1. PbLuCuSe3 (Cmcm): a calculation of effective masses (r2SCAN on HSE06's structure, without spin-orbit coupling) ⟨mh*⟩ 0.89 m_e, electron density-of-states effective mass 2.03 m_e, minimum directional electron effective mass 0.42 m_e, electron effective mass in the heaviest direction 0.73 m_e, CB to CB+1 separation ΔE at the CBM k-point 0.85 eV, density of states effective mass of holes mdh 1.28 m_e
2. sodium indium iodide (NaInI2) (R-3m): DD-r2SCANH with spin-orbit coupling DD-r²SCANH Eg(min. direct) − Eg(fundamental) 0.24 eV
3. lithium silicide (LiSi5) (P-3m1): hybrid DFT (HSE06) theoretical bandgap energy 0.6 eV
4. cinnabar mercury telluride: DFT (r2SCAN) V/N 33 Å³/atom [expt.: HgTe (F-43m): volume 33.70 Å³/atom (diffraction)]
5. LiTaSiO5 (Cc): a switching path (energies and Berry phases in r2SCAN) intrinsic ferroelectric switching field Esw 14.3 MV/cm
6. iron niobium nitride (FeNbN2) (P63/mmc): DFT (r2SCAN) magnetization M 0.0 Bohr magnetons per atom
7. Rb-Cd compound RbCd2 (Imma): DFT (r2SCAN) magnetization M 0.0 Bohr magnetons per atom
8. potassium sodium zinc antimonide (KNa2Zn2Sb4) (P4/nmm): DFT (r2SCAN) V/N 27 Å³/atom
9. Li-Ag compound LiAg7 (Fm-3m): PBEsol, quasi-harmonic to first order αL (directional mean, 300 K, PBEsol) 18.1 10⁻⁶/K, mode-averaged Grüneisen parameter at 300 K calculated with the PBEsol functional 2.24
10. vanadium telluride (V5Te4) (C2/m): DFT (r2SCAN) largest atom-resolved magnetic moment 2.30 μ_B, magnetisation μ0M 0.17 T, absolute value of the spin polarization at EF 44 %
11. NeIn (P-3m1): rev-vdW-DF2 V/N 27 Å³/atom
12. Y-Mg-Cu compound Y2MgCu2 (Cmmm): DFT (r2SCAN) signed spin polarisation of the current (majority +, minority −) 0.0 %
13. Li2TbGa (Fm-3m), element: Li: DFT (r2SCAN) (remark: 4f moments left out) binding energy of the most easily removed Li atom 0.59 eV, Li extraction potential at the weakest-binding occupied site 0.59 V, negative of the relaxation volume of the lowest-energy Li vacancy 6.1 Å³, change in total magnetization of the cell upon extraction of one lithium atom 0.00 μ_B
14. NaNbSeS (P3m1): DFT (r2SCAN) theoretical bandgap energy 0.6 eV
15. α-lanthanum dicarbide: DFT (r2SCAN) ρ 5.27 g/cm³, energy relative to competing phases -13 meV atom⁻¹, atomization energy per atom 6.71 eV/atom, density of states at the Fermi energy 0.32 per eV per atom [expt.: density 5.3 g/cm³ (C11 type, tetragonal)]
16. calcium cadmium oxide (Ca4CdO5) (I4/m), carriers: electrons: PBEsol, with HSE06's band energies best-axis electron mobility from a full-matrix-element calculation 120 cm2/V·s, μn in the basal plane of a hexagonal, trigonal or tetragonal structure 120 cm2/V·s, electron mobility along [001] (tetragonal) or [0001] (trigonal or hexagonal) 120 cm2/V·s, electron mobility weighted by the density-of-states effective mass to the power 3/2 32 cm2/V·s, momentum relaxation time τm of electrons 29 fs, thermopower magnitude at an electron density of 10¹⁸ cm⁻³ from the same model 330 μV/K